Simulation summary

HSE06 predicts that ordered SnS0.25Se0.5Te0.25 (R3m) (remark: doubtful: it includes the strain energy of another functional's geometry) has a formation energy of -0.3 eV atom⁻¹. r²SCAN predicts that Al2ScN3 (I-4m2) (under uniaxial strain of +1% in the [001] direction) has a volume of 12 A^3/atom. r2SCAN-L predicts that RhNbSb (F-43m) has a computed E_gap of 0.0 eV. PBEsol+D3(BJ) predicts that NaO2Cl (C2/c) has a computed minimum vertical band gap of 2.362 eV. r²SCAN predicts that Hg2Mg4Se4TeS (Cm) (remark: without LO-TO splitting) has a highest optical phonon frequency at Γ of 336 cm⁻¹. HSE06 gives BeO (P42/mnm) (+0.5% uniaxial strain along [001]) a computed minimum vertical band gap of 9.110 eV. Experimentally, unstrained BeO (P63mc) has a band gap of 10.4 eV. PBEsol gives GaYF6 (Fm-3m) (remark: without LO-TO splitting) a highest optical phonon frequency at Γ of 638 cm⁻¹. PBEsol+SOC predicts that FeCo5 (P-62m) has an average DOS within approximately ±0.2 eV of the Fermi level of 1.047 states/eV per atom, a maximum atom-resolved spin moment of 2.361 μ_B and a largest absolute orbital contribution to an atom's magnetic moment of 0.081 μ_B. N12 predicts that NaPS2 (C2/c) (remark: without LO-TO splitting) has a highest optical phonon frequency at Γ of 493 cm⁻¹. PBEsol gives MgHfCoGa (F-43m) (on the lattice of MgHfRhGa) a magnetic moment of 0.1 Bohr magnetons per atom. MACE-MPA-0 (machine-learned potential) gives Hf3SrBa2O9 (P-3m1) (remark: without LO-TO splitting) a highest optical phonon frequency at Γ of 770 cm⁻¹. LDA gives InTaO4 (Cmmm) (remark: without LO-TO splitting) a highest optical phonon frequency at Γ of 814 cm⁻¹. As measured, InTaO4 (P2/c) has a highest zone-centre phonon of 829 cm⁻¹ (powder, Raman scattering).